First-principles data

1. cubic PtCoSi (F-43m, No. 216): GGA-PBEsol crystallographic density Dx 11.00 g/cm³, average nearest-neighbor distance 2.401 Å, unit-cell parameter a 5.544 Å, average distance from the Co site to its 8 nearest neighbors 2.401 Å
2. orthorhombic InBr (Cmcm, No. 63): r²SCAN cell volume per atom 33 A^3/atom; vs measured: volume = 32.67 Å³/atom (diffraction)
3. tetragonal CaMnSe2 (I41/amd, No. 141): GGA-PBEsol (remark: doubtful: it includes the strain energy of another functional's geometry) E_form -1.2 eV/atom
4. trigonal InAuB2C2 (P-3m1, No. 164): GGA-PBEsol (remark: doubtful: it includes the strain energy of another functional's geometry) E_form 0.5 eV/atom